Simulation summary

According to DFT-PBE, cubic ordered Mg0.25Zn0.75S (Pm-3m) has a crystal density of 4.269 g/cc, a mean nearest-neighbour (NN) spacing of 2.569 Å, a lattice parameter along the a axis of 5.138 Å and a mean bond length between the S site and its 6 nearest neighbours of 2.569 Å. According to DFT-PBEsol, Al5Sb4Bi (R3m) has a crystal density of 4.624 g/cc, a mean nearest-neighbour (NN) spacing of 2.677 Å, a lattice parameter along the a axis of 4.387 Å, a c-axis length of 53.71 Å and a mean bond length between the Al site and its 4 nearest neighbours of 2.686 Å. According to DFT-PBE, orthorhombic Ta5AlC6 (Pmmm) has a crystal density of 12.61 g/cc, a mean nearest-neighbour (NN) spacing of 2.210 Å, a lattice parameter along the a axis of 3.144 Å, a b lattice parameter of 4.459 Å, a c-axis length of 9.432 Å and a mean bond length between the Al site and its 6 nearest neighbours of 2.198 Å. According to DFT-PBEsol, monoclinic ordered InGa0.5Al0.5S3 (Cm) has a crystal density of 3.955 g/cc, a mean nearest-neighbour (NN) spacing of 2.382 Å, a lattice parameter along the a axis of 13.06 Å, a b lattice parameter of 3.653 Å, a c-axis length of 10.01 Å and a β (conventional cell) of 114.1 deg. According to DFT-PBEsol, zincblende InAs ((001) in-plane biaxial strain of -3%) has a crystal density of 5.748 g/cc, a mean nearest-neighbour (NN) spacing of 2.613 Å, a minimum first-shell distance around In of 2.613 Å, a maximum first-shell bond length around indium of 2.613 Å and an out-of-plane strain normal to (001) of 3.295 %. Experiment gives unstrained InAs (F-43m) a density of 5.7 g/cm³. According to DFT-PBEsol, Heusler MnPd2Sb (Fm-3m) has a crystal density of 10.03 g/cc, a mean nearest-neighbour (NN) spacing of 2.757 Å, a lattice parameter along the a axis of 6.366 Å and a mean bond length between the Pd site and its 8 nearest neighbours of 2.757 Å. When MnPd2Sb (Fm-3m) is measured, a = 6.42 Å (L2_1 Heusler). At the DFT-PBE level, tetragonal Ca2TiRuO6 (I4/m) shows a crystal density of 4.665 g/cc, a mean nearest-neighbour (NN) spacing of 2.057 Å, a lattice parameter along the a axis of 5.427 Å, a c-axis length of 7.857 Å and a mean bond length between the Ca site and its 12 nearest neighbours of 2.749 Å. According to DFT (r2SCAN), cubic TaP (Fm-3m) has a crystal density of 10.96 g/cc, a mean nearest-neighbour (NN) spacing of 2.523 Å, a lattice parameter along the a axis of 5.046 Å and a shortest interatomic distance involving Ta of 2.523 Å. As measured, TaP (NbAs type, I41md) has a density of 10.9 g/cm³. According to DFT-PBEsol, monoclinic In2BiSbS4 (C2/m) has a crystal density of 5.894 g/cc, a mean nearest-neighbour (NN) spacing of 2.839 Å, a lattice parameter along the a axis of 13.95 Å, a b lattice parameter of 4.036 Å, a c-axis length of 6.988 Å and a β (conventional cell) of 99.57 deg. According to DFT-PBE, monoclinic LaY3Al8 (C2/m) has a crystal density of 4.120 g/cc, a mean nearest-neighbour (NN) spacing of 2.936 Å, a lattice parameter along the a axis of 11.20 Å, a b lattice parameter of 11.25 Å, a c-axis length of 9.698 Å and a β (conventional cell) of 125.0 deg. According to DFT (LDA), monoclinic PbSiGe2 (P2) has a crystal density of 7.698 g/cc, a mean nearest-neighbour (NN) spacing of 2.625 Å, a lattice parameter along the a axis of 2.976 Å, a b lattice parameter of 7.604 Å, a c-axis length of 3.915 Å and a β (conventional cell) of 112.1 deg. At the rev-vdW-DF2 level, tetragonal AuGaO2 (P4mm) shows a crystal density of 8.525 g/cc, a mean nearest-neighbour (NN) spacing of 2.141 Å, a lattice parameter along the a axis of 4.246 Å, a c-axis length of 3.227 Å and a mean bond length between the Au site and its 4 nearest neighbours of 2.147 Å. At the DFT-PBE level, Lu (P63/mmc) shows a crystal density of 9.951 g/cc, a mean nearest-neighbour (NN) spacing of 3.404 Å, a lattice parameter along the a axis of 3.511 Å, a c-axis length of 5.470 Å and a mean bond length between the Lu site and its 12 nearest neighbours of 3.458 Å. In experiments on it, the density is 9.85 g/cm³ (at STP) and a = 3.5, c = 5.55 Å (hcp, 298 K). At the r²SCAN+D3(BJ) level, AlB3P4 (C2/m) shows a crystal density of 2.335 g/cc, a mean nearest-neighbour (NN) spacing of 1.916 Å, a lattice parameter along the a axis of 29.04 Å, a b lattice parameter of 3.186 Å, a c-axis length of 5.709 Å and a β (conventional cell) of 99.07 deg. According to DFT-PBE, monoclinic Ga6SbPSe4 (C2/m) has a crystal density of 5.829 g/cc, a mean nearest-neighbour (NN) spacing of 2.650 Å, a lattice parameter along the a axis of 13.10 Å, a b lattice parameter of 3.855 Å, a c-axis length of 10.95 Å and a β (conventional cell) of 114.0 deg. At the DFT-PBE level, rhombohedral BaTiO3 (R3m) shows a crystal density of 5.786 g/cc, a mean nearest-neighbour (NN) spacing of 2.052 Å, a lattice parameter along the a axis of 5.726 Å, a c-axis length of 7.070 Å and a shortest interatomic distance involving Ti of 1.869 Å. When BaTiO3 (R3m) is measured, a = 5.655, c = 6.955 Å (diffraction). When BaTiO3 (HT phase) is measured, the density is 6.1 g/cm³.